[GFN1-xTB (tight binding)] GaAl₂P₂As in Cm, no. 8, +2% biaxial strain in the (001) plane: volume = 22.5 Å³ per atom
[DFT-r2SCAN] SrCu2As2 in P-3m1: volume = 20.6 Å³ per atom
[PBE+U] Gd₃In₂As₄ in Pnnm, no. 58: volume = 27.2 Å³ per atom
[DFT-PBE] beta-TaNO, -1.2% uniaxial strain along [001]: volume = 10.8 Å³ per atom [measured: unstrained TaNO (P21/c): volume = 10.66 Å³/atom (diffraction)]